Relaxed structures from a DFT study of α-Ga2O3 (R-3c) with W on 6.25% of the Ga sites (2.6×10²¹ cm⁻³); periodic array of neutral dopants, at the undoped r2SCAN lattice

They can include metastable forms, forms that only their symmetry keeps from distorting, and reference structures, such as a clean host or a free molecule. Many lattices were held, and may come from another functional.

A doped cell (Ga15WO24, net moment 3 μB), relaxed in r2SCAN on the undoped crystal's lattice:
{"group": "R3", "cell": {"a": 9.971, "c": 13.444}, "sites": [["Ga", "3a", 0, 0, 0.1436], ["Ga", "3a", 0, 0, 0.3538], ["Ga", "3a", 0, 0, 0.6409], ["Ga", "9b", 0.0013, 0.5003, 0.8557], ["Ga", "9b", 0.0055, 0.5032, 0.1453], ["Ga", "9b", 0.1661, 0.3352, 0.6889], ["Ga", "9b", 0.1676, 0.8311, 0.9791], ["O", "9b", 0.0007, 0.1509, 0.2499], ["O", "9b", 0.0131, 0.179, 0.5831], ["O", "9b", 0.0148, 0.6809, 0.5823], ["O", "9b", 0.0152, 0.3347, 0.0851], ["O", "9b", 0.016, 0.8341, 0.0829], ["O", "9b", 0.1563, 0.4737, 0.5864], ["O", "9b", 0.159, 0.1566, 0.7471], ["O", "9b", 0.1689, 0.6834, 0.083], ["W", "3a", 0, 0, 0.8518]]}
